Compound	Symmetry	Case	Functional	Remark	Result	experimental value
TiCrC2	No. 166	-	DFT-LDA	-	electronic density of states near the Fermi level (within about 0.4 eV) 0.541 states/eV per atom	-
ordered Sc0.5In0.5N	No. 10	-	DFT (PBE)	-	m_e* 0.45 m_e	-
PtCu(10-11)	No. 166	d_slab = 9.2 Å	r2SCAN meta-GGA	doubtful: it includes the strain energy of another functional's geometry	γ_surf 1.86 J/m^2	-
Li2PdH4	No. 139	-	SCAN	-	m_e* 0.36 m_e	-
ZrTiNbN3(010)	No. 44	d_slab = 8.8 Å	rev-vdW-DF2	-	electronic density of states near the Fermi level (within about 0.2 eV) 0.491 states/eV per atom	-
rhombohedral Bi2Se3	R-3m	sheet, 3 layers	DFT (PBE)	doubtful	hole effective mass m_h* harmonically averaged over directions 1.964 m_e	-
Mg2ZnO3(10-10)	No. 164	d_slab = 7.8 Å	HSE06 hybrid DFT	-	ionization energy 4.97 eV	-
W2MoS6	No. 8	neutral oxygen interstitial defect (O_i), periodic cell with 27 atoms	PBE+D3(BJ)	-	max. displacement of host atoms 0.803 Å	-
SnPtTe4	P2/m	neutral C interstitial, 24-atom cell	DFT (PBEsol)	-	electronic density of states near the Fermi level (within about 0.4 eV) 0.424 states/eV per atom	-
Sc4O3Se2S(100)	No. 5	d_slab = 8.8 Å	r²SCAN+D3(BJ)	doubtful: the cells may differ in a second way, such as a distortion that only some of them made, so their differences needn't come from the stated change	γ_surf 0.47 J/m^2	-
ordered Ga0.8Al0.2Sb	No. 44	-	DFT-LDA	-	polycrystalline transverse sound velocity 2.504 km/s; Debye temperature from elastic constants 272.7 K	-
FePdNi(010)	No. 44	d_slab = 5.3 Å	BLYP	-	magnetization M 1.36 μB/atom	-
WMoS4	P-6m2	under +3% of biaxial strain in the (0001) plane	HSE03	-	computed largest energy gap near the Fermi level 0.766 eV; computed electronic gap between occupied and empty levels 0.766 eV	unstrained WMoS4 (alloy, P63/mmc): band gap = 1.4 eV (photoluminescence at ambient conditions)
Au7Cu	No. 12	neutral vacant gold site (Va_Au) (site 3 of 4), periodic cell with 24 atoms	DFT-LDA	-	electronic density of states near the Fermi level (within about 0.4 eV) 0.287 states/eV per atom	-
InGa2Al2N5	R3m	-	DFT (PBEsol)	-	unit-cell edge length a 3.208 Å; lattice parameter c 39.67 Å	-
ullmannite-type NiSbSe	-	neutral selenium-on-nickel antisite defect (Se_Ni), relative to the pure elements, supercell of 24 atoms	PET-OMat-S (machine-learned potential)	-	ΔE_f 1.71 eV	-
ordered W0.5Mo0.5SeTe	No. 187	phosphorus substitutional on selenium (P_Se), substituted fraction x = 1/8	rev-vdW-DF2	-	substitutional energy 0.98 eV	-
Mo4GaSe4S4	No. 8	neutral vacant sulfur site (Va_S) (site 3 of 3), relative to the pure elements, supercell of 26 atoms	DFT (PBEsol)	-	ΔE_f 4.12 eV	-
Ta3Ge4Si2	No. 5	-	PET-OMat-S (machine-learned potential)	-	ΔH_f -0.29 eV per atom	-
TiRuV4W2O20	Pm	-	PET-OMat-S (machine-learned potential)	-	volume 16.4 Å^3/atom	-
GeSiO4	P21	(001) surface, 21.1 Å film	DFT (PBEsol)	-	computed minimum vertical band gap 2.831 eV	-
CuI	P3m1	sheet, 1 layer	PBE+D3	-	computed band gap 2.38 eV	bulk CuI (sphalerite, F-43m): band gap = 2.95 eV (298 K, direct)
ordered Sn0.5Si1.5GeC	No. 156	-	PET-OMat-S (machine-learned potential)	-	G_H 36.51 GPa; Young's modulus (Voigt–Reuss–Hill average) 96.88 GPa; elastic stiffness constant C11 154.0 GPa; elastic stiffness constant C12 56.02 GPa; elastic stiffness constant C13 53.92 GPa; elastic stiffness constant C33 209.9 GPa	-
ordered InSe0.5S0.5	No. 164	isolated sheet, 1 layer thick	PBE+D3	-	energy of cleavage 0.29 J/m^2	-